Calculated properties

MgO2Zn (space group P-4m2, no. 115), +2.4% biaxial strain in the (001) plane, other dimensions held; HSE06@PBE; theoretical E_g^dir 3.424 eV [experimental value: MgO2Zn (alloy, P63mc): band gap = 4.5 eV (film)]
S2Se2SnW (space group P3m1, no. 156); r²SCAN+rVV10; N(E) within ~0.2 eV of E_F 0.204 states/eV per atom; Hill shear modulus 26.84 GPa; Young's modulus (Voigt–Reuss–Hill average) 66.42 GPa; stiffness matrix element C11 150.6 GPa; stiffness matrix element C12 36.76 GPa; stiffness matrix element C13 13.97 GPa
HfO9Sr3Zr2 (space group P4/mmm, no. 123); DFT-r2SCAN (remark: doubtful); hole conductivity effective mass (directional harmonic mean) 1.266 mₑ
GaN3Sc2 (space group P-3m1, no. 164); DFT-PBE (remark: without LO-TO splitting); highest optical phonon frequency at Γ 632 1/cm
AsGaIn2Sb2 (space group Pmn2_1, no. 31), -1.2% uniaxial strain along [100]; DFT-r2SCAN; ΔE vs. the undeformed cell 1.217 meV per atom; stress along the uniaxial loading direction (positive for tension) -0.954 GPa
Al4P2AsSb (space group Pmm2), +3% uniaxial strain along [001]; DFT-PBEsol; lowest optical-branch frequency at the BZ center (negative for an imaginary mode) 65.36 1/cm
AgAu2In2 (space group P3m1, no. 156), +1.5% biaxial strain in the (0001) plane; r²SCAN+D3(BJ) (remark: doubtful); N(E) within ~0.2 eV of E_F 0.338 states/eV per atom
AlGaIn2N4 (space group P3m1, no. 156), at 6 GPa; GFN1-xTB (tight binding); V/N 14 A^3/atom